First-principles data

Crystal; Symmetry; System; Method; Remark; Result; experiment
paraelectric antimony sulfoiodide; -; lattice parameters and atomic positions from r2SCAN+rVV10; r2SCAN+rVV10 with independent particles and G0W0's gap, where absorption reaches 1 per μm; by direct transitions alone, 0.12 eV above the indirect gap; calculated Eg,opt 2.60 eV; band gap 1.89 eV (paraelectric orthorhombic Pnma, single crystal, 300 K, optical absorption spectroscopy)
thorium disilicide (ThSi2); P6/mmm, No. 191; -; rev-vdW-DF2; -; "a 4.126 Å; c-axis length 4.144 Å"; a = 4.136, c = 4.126 Å (AlB2 type, high-temperature phase)
wolframite nickel tungstate; -; -; revTPSS; -; volume 10.6 Å³ per atom; volume 10.65 Å³/atom (diffraction)
rock-salt BaSe; Fm-3m; -; revTPSS; -; "shear modulus (isotropic average) 22.1 GPa; isotropic Young's modulus 55.6 GPa; isotropic transverse contraction ratio 0.254; second-order elastic constant C11 87.6 GPa; second-order elastic constant C12 12.8 GPa; second-order elastic constant C13 12.8 GPa"; -
scandium chloride (ScCl3); R-3, No. 148; -; AM05; it relaxed far from the starting structure; "a 6.437 Å; c-axis length 28.163 Å"; a = 6.378, c = 17.79 Å (293 K, diffraction)
chalcopyrite lithium gallium telluride; I-42d, No. 122; -; BEEF-vdW; -; calculated electronic band gap 1.53 eV; band gap 2.31 eV (chalcopyrite)
B2 IrAl; -; -; rVV10; -; a 3.037 Å; a = 2.983 Å (powder)
AgIO3; Pca21; -; revTPSS; it relaxed far from the starting structure; "a 15.356 Å; length of lattice vector b 7.165 Å; c-axis length 5.694 Å"; a = 15.17, b = 7.265, c = 5.786 Å (diffraction, on the paper's own axes)
alpha-dysprosium; -; -; revTPSS; -; "longitudinal velocity of sound 2.95 km s⁻¹; transverse elastic wave velocity 1.73 km s⁻¹; TD 183 K"; longitudinal speed of sound 3.07 km/s, transverse speed of sound 1.7 km/s, Debye temperature 157 K (approximate value)
η-carbide-type Ti4Ni2O; -; -; vdW-DF2; -; "second-order elastic constant C33 236 GPa; second-order elastic constant C44 60.8 GPa; second-order elastic constant C66 60.8 GPa"; -
rocksalt sodium fluoride; -; r2SCAN-optimized structure; RPA; -; bulk modulus B0 53 GPa; bulk modulus 46.5 GPa (NaCl structure, 298 K, adiabatic)
L12 CrPt3; -; -; optB88-vdW; -; magnetization M 0.68 Bohr magnetons per atom; saturation moment per atom 0.545 μB (Cu3Au type, 0 K, ordered state)